Nb2GeSn (R-3m, no. 166), same cell size and shape as Pb2GeSn; r2SCAN; density of electronic states g(E) within roughly 0.2 eV on either side of the Fermi level: 1.205 states/eV per atom
In5Ga2P7 (Imm2, no. 44); HSE06; D_calc: 4.579 g/cm3; mean nearest-neighbour distance: 2.465 Å; a: 4.081 Å; lattice parameter b: 28.69 Å; cell length c: 5.763 Å; mean nearest-neighbour (NN) distance of indium for a coordination number of 4: 2.540 Å
Ga2InBAs4 (R3m, no. 160), -2.4% (0001) biaxial strain, out-of-plane dimension fixed; LDA; density of electronic states g(E) within roughly 0.2 eV on either side of the Fermi level: 0.035 states/eV per atom
WRu2Ni (P4/mmm), -1% uniaxial strain along [001]; r2SCAN-L; density of electronic states g(E) within roughly 0.2 eV on either side of the Fermi level: 0.601 states/eV per atom; average v_F: 4.520 10⁵ m/s; strain energy: 1.023 meV/atom; σ_uniaxial (tensile > 0): -2.200 GPa
SrLiP (P-6m2, no. 187); HSE06; a: 4.272 Å; cell length c: 4.240 Å; D_calc: 3.110 g/cm3; mean nearest-neighbour distance: 2.729 Å; shortest Sr–neighbor distance in the first coordination shell: 3.253 Å; longest Sr bond length in the first coordination shell: 3.253 Å
BaIr2Si2 (I4/mmm); r2SCAN; density of electronic states g(E) within roughly 0.2 eV on either side of the Fermi level: 0.213 states/eV per atom; polarization-averaged intraband plasma energy: 3.362 eV; in-plane Drude plasma frequency: 2.872 eV; Drude ħω_p (c-axis component): 4.171 eV; orientation-averaged ρλ product: 29.77 10⁻¹⁶ Ω m²; ρλ perpendicular to the c-axis: 35.85 10⁻¹⁶ Ω m²
Al7Ba2Ge (P-4m2, no. 115); r2SCAN; phonon-limited basal-plane resistivity at room temperature: 16.98 uOhm cm; ρ_ph(300 K) along c: 185.1 uOhm cm; electron-phonon coupling strength λ: 0.373; electronic mean free path at room temperature: 9.825 nm
MgAs2O6 (P-31m); EV93 (remark: doubtful); reciprocal of the direction-averaged inverse hole effective mass: 2.918 m_e
Ag3Co2Ti3 (P-62m, no. 189), same cell size and shape as Ti3Co2Cu3; PBEsol; density of electronic states g(E) within roughly 0.2 eV on either side of the Fermi level: 0.652 states/eV per atom
Cd3MgSTe3 (Pm, no. 6); PET-MAD-S 1.6+D3(BJ) (machine-learned potential); bulk elastic modulus: 43 GPa
Cu2MgSiSSe3 (Cm, no. 8); MACE-MPA-0 (machine-learned potential); min. optical phonon freq. at Γ (imag. as negative): 65.86 1/cm
Mg3O2Se (Cc); PBE0; mean atomic volume: 15.4 A^3/atom
ZnHfN2 (I-42d), +2.4% biaxial strain in the (001) plane; r2SCAN; a: 4.814 Å; cell length c: 9.434 Å; D_calc: 8.260 g/cm3; mean nearest-neighbour distance: 2.063 Å; shortest Hf–neighbor distance in the first coordination shell: 2.055 Å; longest Hf bond length in the first coordination shell: 2.055 Å
PtTiSi (F-43m, no. 216); r2SCAN; mean atomic volume: 16.9 A^3/atom
PbSnAlLiO6 (R3, no. 146); r2SCAN-L; enthalpy of mixing ΔH_mix from the R3 end members LiAlPb2O6 and LiAlSn2O6: -2.552 meV/atom
SnGe (C2/m, no. 12), pressurized to 2 GPa; GFN1-xTB (tight binding); min. optical phonon freq. at Γ (imag. as negative): 29.29 1/cm
B2SbAs (P-4m2); PBEsol; Γ-point frequency of the computational cell's topmost phonon branch: 699.4 1/cm; enthalpy of mixing ΔH_mix from the F-43m end members BAs and BSb: 61.39 meV/atom
PbAt2 (P6_3mc, no. 186), +1.2% strain applied along the [11-20] axis; r2SCAN+rVV10; strain energy: 0.381 meV/atom; σ_uniaxial (tensile > 0): 0.228 GPa
InKP2S6 (Imm2, no. 44); vdW-DF3-opt1; heat of formation: -0.58 eV per atom
SnAu2BaSe4 (I222, no. 23); r2SCAN; heat of formation: -0.83 eV per atom
TiAgNaRb2Te4 (C222, no. 21); PBEsol; min. optical phonon freq. at Γ (imag. as negative): 15.78 1/cm
Al2LiKSi2 (P4mm, no. 99); LDA; mean atomic volume: 21.7 A^3/atom
VW2NbC4 (Cmm2, no. 35); HSE12s+SOC; mean atomic volume: 10.2 A^3/atom
Sn2Ru3Nb2 (R3m, no. 160); r2SCAN; mean atomic volume: 17.5 A^3/atom
AlPt6Ta (P4/mmm, no. 123); EAM (force field); mean atomic volume: 15.4 A^3/atom
La2InGaO6 (R-3); LDA; average electron effective mass: 0.56 m_e
Si6GeCSn4 (C2, no. 5); PBEsol; density of electronic states g(E) within roughly 0.4 eV on either side of the Fermi level: 0.160 states/eV per atom
Si2CN4 (Aea2, no. 41); HSE06; a: 5.485 Å; lattice parameter b: 13.90 Å; cell length c: 4.858 Å; D_calc: 2.227 g/cm3; mean nearest-neighbour distance: 1.488 Å; shortest N–neighbor distance in the first coordination shell: 1.198 Å; vs experiment: a = 5.44, b = 13.58, c = 4.81 Å (powder, diffraction, on the paper's own axes)
AgIrCaBaN (Imma, no. 74), (001)-plane biaxial strain: -1%; BEEF-vdW; mean atomic volume: 23.1 A^3/atom
GaHg2CuS4 (I-4, no. 82); PET-OMat-S (machine-learned potential); min. optical phonon freq. at Γ (imag. as negative): 39.36 1/cm; mean κ_lat (T = 300 K): 1.275 W/(m K); basal-plane (⊥ c) lattice thermal conductivity at room temperature: 1.320 W/(m K); c-axis phonon thermal conductivity κ_ph at room temperature: 1.186 W/(m K); κ_l,avg (300 K, no isotope scattering): 1.279 W/(m K)
CdSrCs2Cl6 (Fm-3m, no. 225), (110)-plane biaxial strain: +1.6%; r2SCAN; calculated E_gap: 4.80 eV
RbCuO2 (Cmcm); DD-r2SCANH; calculated minimum direct band gap: 4.766 eV